Computed values

Formula & Symmetry & System & expt. & Method & Result \\
\hline
K2V4O11 & C2/m & no spin & - & r2SCAN+U & calculated density 1.94 g/cm^3 \\
Ca2ScInS4 & Cmmm & - & - & HSE06 & calculated band gap E$_{g}$ 1.20 eV \\
Na2PdS2 & Cmc21 & - & - & r2SCAN+rVV10 & V/N 19.6 Å³/atom \\
MoFe2B4 & Immm & - & - & PBE & calculated density 7.16 g/cm^3; energy relative to competing phases 1 meV atom⁻¹; cohesive energy 6.28 eV/atom; density of states at the Fermi energy 0.46 per eV per atom \\
PoTe2 & P-3m1 & - & - & vdW-DF-cx & area-normalized exfoliation energy 27.0 meV/Å² \\
BaLaFe3O7 & Cmm2 & - & - & r2SCAN+U & calculated density 4.99 g/cm^3; energy relative to competing phases 48 meV atom⁻¹ \\
BaBi$_{2}$O$_{6}$ & P$\bar{3}$1m & - & - & PBE & calculated density 6.66 g/cm^3; energy relative to competing phases -26 meV atom⁻¹; cohesive energy 4.22 eV/atom \\
MnCrO3 & P-1 & - & - & r2SCAN & V/N 9.9 Å³/atom \\
K$_{3}$NaPt$_{2}$As$_{4}$ & P$\bar{1}$ & - & - & HSE06 & calculated band gap E$_{g}$ 1.12 eV \\
POI3 & R3m & - & - & optB86b-vdW & calculated density 3.88 g/cm^3; energy relative to competing phases 154 meV atom⁻¹ \\
Na3BO3 & P-62m & - & Na3BO3 (P21/c): volume 12.18 Å³/atom (diffraction) & r2SCAN & V/N 11.1 Å³/atom \\
ZnFe$_{3}$O$_{6}$ & R3 & element: Fe & - & PBEsol+U+V (U and V by linear response) & E$_{g}$ (PBEsol+U+V) 0.51 eV \\
ScHCl$_{2}$ & P6$_{3}$/mmc & - & - & r2SCAN+rVV10 & V/N 16.7 Å³/atom \\
zuktamrurite (FeP$_{2}$) & - & - & band gap 0.4 eV (C18) & HSE06 & calculated band gap E$_{g}$ 1.57 eV \\
RhSCl & P6$_{3}$mc & - & - & r2SCAN+D4 & calculated band gap E$_{g}$ 1.55 eV \\
YTi2Ga4 & I4/mmm & - & - & r2SCAN & net spin moment 0.00 μB/atom \\